First-principles data

chalcopyrite silver gallium selenide / r²SCAN+rVV10 / volume: 24.5 Å³ per atom; vs observed: volume = 24.42 Å³/atom (diffraction)
Bi3OF7 [Cm] / hybrid DFT (HSE06) / volume: 16.9 Å³ per atom
TlSnI3 (thallium tin triiodide) [R3c] / DFT (r2SCAN) / volume: 45.6 Å³ per atom
CrRh [P4/mmm] / DFT-PBE / volume: 13.3 Å³ per atom
CsMg2Zn2P3 [P-4m2] / DFT (r2SCAN) / volume: 23.1 Å³ per atom
GaSeBr [Pnma] / r²SCAN+rVV10 / volume: 27.3 Å³ per atom
AgSn3Te4 [Pm-3m] / r²SCAN+rVV10 / volume: 29.5 Å³ per atom
BaLaCu2O5 [P4/mmm] / DFT (r2SCAN) / volume: 13.5 Å³ per atom
Pd2BeI [P4/nmm] / r²SCAN+rVV10 / volume: 18.7 Å³ per atom
Co2Sc3F15 [P2/m] / r²SCAN+U / volume: 15.9 Å³ per atom
tetragonal zircon bismuth vanadate / DFT (r2SCAN) / volume: 14.3 Å³ per atom; vs observed: volume = 14.63 Å³/atom (diffraction)
SiP2O7 (silicon pyrophosphate) [P21/c] / DFT (r2SCAN) / volume: 9.4 Å³ per atom; vs observed: SiP2O7 (P63): volume = 11.48 Å³/atom (diffraction)
Na3AgS2 [Ibam] / r²SCAN+rVV10 / volume: 22.6 Å³ per atom; vs observed: volume = 23.06 Å³/atom (diffraction)
Mn3Fe5As4 [P4mm] / DFT (r2SCAN) / volume: 14.5 Å³ per atom
Cs13Au4Bi3 [R3] / DFT-PBE / volume: 63.7 Å³ per atom
Mg2CoMnO4 [Cmmm] / r²SCAN+U / volume: 9.8 Å³ per atom